Calculated properties

1. CdClF (P4/nmm): r2SCAN calculated density 5.36 g/cm^3, energy above the lowest-energy combination of other phases 76 meV/atom, cohesive energy Ec 2.94 eV per atom
2. trigonal BF3Ga2O3 (P31c): G0W0 with the Bethe-Salpeter equation (from r2SCAN) lowest G₀W₀-BSE excitation energy at Q = 0 7.29 eV, calculated exciton binding energy included in the optical gap 0.62 eV
3. triclinic AlBiBr6 (P-1): r2SCAN+rVV10 volume per atom 32.5 Å³/atom; vs observed: volume 33.22 Å³/atom (diffraction)
4. cubic CdNi4Ti (F-43m): r2SCAN volume per atom 12.6 Å³/atom
5. monoclinic F6Mn2Na4O7P2 (P2/c): r2SCAN+U volume per atom 12.1 Å³/atom; vs observed: volume 12.07 Å³/atom (293 K, diffraction)
6. tetragonal AlKO2 (I-42d): HSE06 calculated smallest valence-to-conduction band separation at the same k-point 5.75 eV, calculated density 2.82 g/cm^3, energy above the lowest-energy combination of other phases -143 meV/atom
7. Ba2Sn (Fm-3m): r2SCAN calculated density 4.37 g/cm^3, energy above the lowest-energy combination of other phases 44 meV/atom, cohesive energy Ec 3.17 eV per atom
8. hexagonal Laves phase Co3GeMn2 (P63/mmc): r2SCAN with spin-orbit coupling in second variation K (r2SCAN) -0.02 MJ/m³, r2SCAN MAE per magnetic atom -0.002 meV, r2SCAN orbital moment on the atom with the largest magnetic moment 0.010 Bohr magnetons
9. cubic Ba2GeO6Th (Fm-3m): r2SCAN net magnetic moment μ 0.00 Bohr magnetons per atom
10. monoclinic CoNaO6SiV (C2), element: Co: PBEsol+U+V average linear-response Hubbard U 8.07 eV, average metal–ligand intersite Hubbard V from linear response 1.07 eV, d-orbital contribution to the valence band maximum from PBEsol+U+V 11 %
11. tetragonal AgF4Lu (I4/mcm): r2SCAN calculated density 7.14 g/cm^3, energy above the lowest-energy combination of other phases 16 meV/atom, cohesive energy Ec 5.08 eV per atom
12. RbSn2Cl5 (I4/mcm): r2SCAN+rVV10 average electron effective mass 0.56 m₀
13. hexagonal BiF6Tl (P-6): r2SCAN elastic shear modulus 24 GPa, Young's modulus (Y) 64 GPa
14. orthorhombic GdPt4Si2 (Cmmm): PBE net magnetic moment μ 0.00 Bohr magnetons per atom
15. monoclinic AgCsCuF5 (C2/c): r2SCAN net magnetic moment μ 0.00 Bohr magnetons per atom
16. cubic As4CdLi4Mg3 (P-43m): r2SCAN net magnetic moment μ 0.00 Bohr magnetons per atom
17. tetragonal Cl6IP (P-421m): r2SCAN+D4 volume per atom 30.9 Å³/atom
18. rhombohedral B13Be2Mg5 (R-3m): PBE calculated density 2.59 g/cm^3, energy above the lowest-energy combination of other phases 113 meV/atom, cohesive energy Ec 4.82 eV per atom, DOS(EF) 0.16 per eV per atom
19. CuPN2 (P-4m2): AFQMC on the volume (with the RPA's size correction and r2SCAN's curve) V_AFQMC 9.56 Å³/atom, B_AFQMC 227 GPa
20. Al3O3(PO4) (R3m): r2SCAN volume per atom 10.1 Å³/atom
21. Ba2Fe2O5 (Pmma): r2SCAN net magnetic moment μ 0.00 Bohr magnetons per atom
22. monoclinic LiO2V (Cm): PBE ΔHf -2.28 eV per atom
23. tetragonal Br2F4HgSn (I-4m2): r2SCAN+rVV10 net magnetic moment μ 0.00 Bohr magnetons per atom
24. RbZnIn2P3 (P3m1): r2SCAN volume per atom 25.6 Å³/atom
25. hexagonal OSr (P63/mmc): HSE06 calculated electronic band gap 4.67 eV; vs observed: OSr (rocksalt, Fm-3m): band gap 6.1 eV (powder, O K-edge XES and XAS)
26. triclinic BrFeI5Th (P1): r2SCAN+U calculated electronic band gap 2.73 eV
27. tau-B6Co23: r2SCAN largest atomic magnetic moment 2.23 Bohr magnetons, magnetisation μ0M 1.44 T, magnitude of the spin polarisation P at the Fermi energy 54 %, magnetic energy difference ΔE = E_other − EFM (lowest-energy other order) 23 meV per magnetic atom
28. Lu3Ga3Al2O12 (Ia-3d): HSE06 volume per atom 11.0 Å³/atom
29. trigonal AsGaGd2S2 (P-3m1): PBE largest atomic magnetic moment 6.89 Bohr magnetons, magnetisation μ0M 0.00 T, magnetic energy difference ΔE = E_other − EFM (lowest-energy other order) -8 meV per magnetic atom
30. Ag2ZnSiO4 (Pc): r2SCAN bulk modulus B0 113 GPa
31. rhombohedral AsCsF6 (R-3): an optimally tuned hybrid (PBE-based, with a spin-orbit correction) calculated Eg^dir − Eg (optimally tuned hybrid) 0.18 eV
32. monoclinic Cl6GdNa3 (P21/c): r2SCAN+rVV10 calculated density 2.96 g/cm^3, energy above the lowest-energy combination of other phases 20 meV/atom, cohesive energy Ec 3.90 eV per atom